Computed values

We ran rev-vdW-DF2 on trigonal MoSTe [P3m1, trigonal] (+1.5% biaxial strain parallel to (0001)) and found that its volume is 22.0 Å³/atom.
When tetragonal NbNi₂Ga [P4/mmm, tetragonal] is calculated with PBE, the volume is 13.4 Å³/atom.
We ran PBE on orthorhombic BaSrTi₂O₆ [Amm2, orthorhombic] (ε_[100] = +1%, uniaxial) and found that its calculated smallest direct gap is 2.255 eV. In experiments on BaSrTi2O6 (alloy, Pm-3m), the smallest direct gap is 3.96 eV (film, optical transmittance).
When monoclinic RuRh [C2, monoclinic] (+1% biaxial strain parallel to (010)) is calculated with PET-OMAD-S (machine-learned potential), the volume is 13.5 Å³/atom.
When hexagonal TaNbC₂ [P6̄m2, hexagonal] (-0.8% biaxial strain parallel to (0001)) is calculated with LDA, the lattice constant a is 2.984 Å, the lattice constant c is 5.700 Å, the density is 11.25 g/cm³, the mean distance to the nearest neighbour is 2.233 Å, the shortest distance from Nb to its first shell of neighbours is 2.241 Å and the longest distance from Nb to its first shell of neighbours is 2.241 Å.
When defect chalcopyrite ZnIn₂Se₄ (+2.25% biaxial strain parallel to (001)) is calculated with PBEsol (remark: doubtful), the static permittivity is 11.6.
We ran PBE on PbCdS2 [Cm] (-2.25% uniaxial strain along [001], other dimensions held) and found that its mean distance to the nearest neighbour is 2.779 Å, its shortest distance from Pb to its first shell of neighbours is 2.890 Å and its longest distance from Pb to its first shell of neighbours is 2.996 Å.
When rhombohedral SrAl₂ZrO₆ [R32, rhombohedral] is calculated with PBEsol, the energy of formation is -3.11 eV/atom.
When Pb2RuGeO6 [I4/m] is calculated with PBEsol, the density of states within about 0.2 eV of the Fermi level is 0.459 states/eV per atom, the spin polarisation near the Fermi level is -81.50 % and the largest spin moment on one atom is 1.256 μB.
We ran PBEsol on HgMnTe2 [Cm] and found that its density is 6.681 g/cm³, its mean distance to the nearest neighbour is 2.701 Å, its lattice constant a is 7.710 Å, its lattice constant b is 4.531 Å, its lattice constant c is 7.706 Å and its β of the conventional cell is 109.4 °.
We ran PBE on bct Sn [I4/mmm, tetragonal] (relaxed from I4/mmm) and found that its density is 7.069 g/cm³, its mean distance to the nearest neighbour is 3.334 Å, its lattice constant a is 4.069 Å, its lattice constant c is 3.369 Å and its shortest distance from Sn to another atom is 3.334 Å. Measurements on Sn (I4/mmm) find a = 3.182, c = 5.831 Å (diffraction). Measurements on Sn (white tin (β, body-centred tetragonal), I41/amd) find a density of 7.3 g/cm³.
We ran PET-MAD-S 1.6 (machine-learned potential) on TaAs [P-6m2] (-1.5% biaxial strain in the (0001) plane) (remark: without LO-TO splitting) and found that its top optical phonon is 258 cm-1. In the lab, TaAs (I41md) shows a highest zone-centre phonon of 261 cm⁻¹ (at room temperature, by polarised Raman scattering, on a single crystal).
When Na6O2ClI [P4/mmm] is calculated with HSE06@PBE, the calculated smallest direct gap is 3.467 eV.
When CrF3 [R-3c] (spins alternating (10-10) planes) is calculated with PBEsol+U (remark: doubtful: it includes the strain energy of another functional's geometry), the energy relative to the ferromagnetic start is -1.45 meV per Cr atom.
When BaPbS2 [R-3m] (-3% uniaxial strain along [11-20]) is calculated with PBEsol, the lattice constant c is 21.45 Å, the density is 5.936 g/cm³, the mean distance to the nearest neighbour is 3.024 Å, the shortest distance from Pb to its first shell of neighbours is 2.995 Å, the longest distance from Pb to its first shell of neighbours is 3.025 Å and the mean transverse strain is 0.963 %.
We ran MACE-MPA-0 (machine-learned potential) on tetragonal CrHfCN [P4/mmm, tetragonal] and found that its lowest optical phonon at the zone centre (negative if imaginary) is 161.0 cm⁻¹.
When Cs2NaYCl6 [Fm-3m] is calculated with PBEsol (remark: without LO-TO splitting), the top optical phonon is 285 cm-1. Measurements on Cs2NaYCl6 (Fm-3m) find a highest zone-centre phonon of 285 cm⁻¹ (Raman spectroscopy).
We ran PBEsol on trigonal InGaAs₂ [P3m1, trigonal] (constrained to the InGaP₂ lattice) (remark: without LO-TO splitting) and found that its top optical phonon is 287 cm-1.
When monoclinic SnCdGe₂N₄ [Cm, monoclinic] is calculated with PBEsol (remark: doubtful: the gap is so narrow that the bands may be inverted), the hole mass (harmonic mean over directions) is 0.780 m_e.
When monoclinic Mo₄S₅Se₃ [Pm, monoclinic] (Pm ordering, 55% unlike pairs) is calculated with r2SCAN+rVV10 (remark: doubtful: it includes the strain energy of another functional's geometry), the energy of formation is -0.93 eV/atom.
When tetragonal TaIrCoAl [P4mm, tetragonal] is calculated with PBEsol, the density is 14.09 g/cm³, the mean distance to the nearest neighbour is 2.543 Å, the lattice constant a is 2.844 Å, the lattice constant c is 6.691 Å and the mean distance from the Ta site to its 14 nearest neighbours is 2.841 Å.
We ran PBE on monoclinic Na₂ZnHfO₄ [C2/m, monoclinic] and found that its volume is 12.0 Å³/atom.
We ran MACE-MPA-0 (machine-learned potential) on tetragonal YTaCu₂Si₄ [P4mm, tetragonal] and found that its bulk modulus is 128 GPa.
When trigonal EuAl₂Si₂ [P3̄m1, trigonal] (ε_[0001] = +1.5%, uniaxial) is calculated with LDA, the largest spin moment on one atom is 6.998 μB.
When orthorhombic InGaSeTe [Fmmm, orthorhombic] is calculated with optB86b-vdW (remark: doubtful: it includes the strain energy of another functional's geometry), the energy of formation is -0.38 eV/atom.
We ran CHGNet 0.3.0 (machine-learned potential) on hexagonal diamond Si [P63/mmc] (+2.4% uniaxial strain along [1-100]) and found that its volume is 20.7 Å³/atom. When unstrained Si (Fd-3m) is measured, the volume is 20.02 Å³/atom (300 K, diffraction).
When rhombohedral Mg₂CdZn₂O₅ [R3m, rhombohedral] (+2% axial strain along [112̄0] at fixed cross-section) is calculated with PBE, the mean distance to the nearest neighbour is 2.017 Å, the shortest distance from Cd to its first shell of neighbours is 2.184 Å and the longest distance from Cd to its first shell of neighbours is 2.248 Å.
When orthorhombic AlB₂Sb₃ [Cmc2₁, orthorhombic] (under an applied pressure of 16 GPa) is calculated with revTPSS, the density of states within about 0.4 eV of the Fermi level is 0.115 states/eV per atom.
When Co4GeSi3 [P21] is calculated with r2SCAN, the volume is 11.7 Å³/atom.
We ran r2SCAN on orthorhombic Mg₂CdZn₃O₆ [Pmmm, orthorhombic] (+1.6% biaxial strain parallel to (001)) and found that its lattice constant a is 3.103 Å, its lattice constant b is 4.456 Å, its lattice constant c is 9.109 Å, its density is 5.974 g/cm³, its mean distance to the nearest neighbour is 2.129 Å and its shortest distance from O to its first shell of neighbours is 2.087 Å.
We ran PBE on tetragonal SnZr₂GeO₈ [P4̄m2, tetragonal] and found that its hole mass (harmonic mean over directions) is 1.521 m_e.
We ran PBE on rhombohedral CrFeO₃ [R32, rhombohedral] (+0.75% biaxial strain parallel to (112̄0)) and found that its net moment is 0.00 μB/atom.